{"compound": "LaNiAgGa", "space_group": "R3m, #160", "method": "r²SCAN", "average volume per atom [Å3/atom]": 20.5}
{"compound": "hexagonal Mg3BN3", "system": "-1.5% (0001) biaxial strain", "method": "r2SCAN+rVV10", "average volume per atom [Å3/atom]": 12.0, "experiment": "unstrained Mg3BN3 (P63/mmc): volume 12.46 Å³/atom (diffraction)"}
{"compound": "ZrTiO4", "space_group": "I-4m2, #119", "method": "r2SCAN+D3(BJ)-ATM", "average volume per atom [Å3/atom]": 12.8}
{"compound": "CaPbTe2", "space_group": "R-3m", "method": "PET-OMat-S (machine-learned potential)", "average volume per atom [Å3/atom]": 34.4}
{"compound": "ZrSnSe2Te2", "space_group": "C2/m, #12", "method": "rVV10", "average volume per atom [Å3/atom]": 29.1}
{"compound": "V3Mo3Sb2", "space_group": "R32, #155", "method": "rVV10", "average volume per atom [Å3/atom]": 16.1}
{"compound": "MnAu5", "space_group": "P-62m, #189", "method": "PET-OMat-S (machine-learned potential)", "average volume per atom [Å3/atom]": 17.5}
{"compound": "SnZn4Se5", "space_group": "Imm2, #44", "system": "-0.5% (001) biaxial strain", "method": "r²SCAN", "average volume per atom [Å3/atom]": 25.0}
{"compound": "MoN", "space_group": "P63/mmc", "system": "+0.5% uniaxial strain along [0001]", "method": "rev-vdW-DF2", "average volume per atom [Å3/atom]": 10.0, "experiment": "unstrained MoN (P63mc): volume 10.01 Å³/atom (diffraction)"}
{"compound": "theta-Al2O3", "system": "at a pressure of 4.5 GPa", "method": "PET-OMAD-S (machine-learned potential)", "average volume per atom [Å3/atom]": 9.2, "experiment": "Al2O3 (C2/m) at ambient pressure: volume 9.37 Å³/atom (diffraction)"}
{"compound": "L10 MnNi", "space_group": "P4/mmm", "method": "SOGGA11", "average volume per atom [Å3/atom]": 13.4, "experiment": "volume 11.89 Å³/atom (diffraction)"}
{"compound": "AgCuHgGeSe4", "space_group": "I-4", "method": "LDA", "average volume per atom [Å3/atom]": 24.2}
{"compound": "Au2HgGeTe4", "space_group": "I-42m, #121", "system": "+1% strain applied along the [100] axis", "method": "r²SCAN", "average volume per atom [Å3/atom]": 31.7}
{"compound": "NbW2B6", "space_group": "R-3m, #166", "method": "HISS", "average volume per atom [Å3/atom]": 8.7}
{"compound": "SbSI", "space_group": "C2/m, #12", "method": "HSE06+D3(BJ)", "average volume per atom [Å3/atom]": 28.0, "experiment": "SbSI (Pnma): volume 29.49 Å³/atom (diffraction)"}
{"compound": "Cu2ZnSnS4", "space_group": "I-4", "system": "+2% uniaxial strain along [001]", "method": "HSE06", "average volume per atom [Å3/atom]": 20.3, "experiment": "unstrained Cu2ZnSnS4 (I-4): volume 20.02 Å³/atom (293 K, diffraction)"}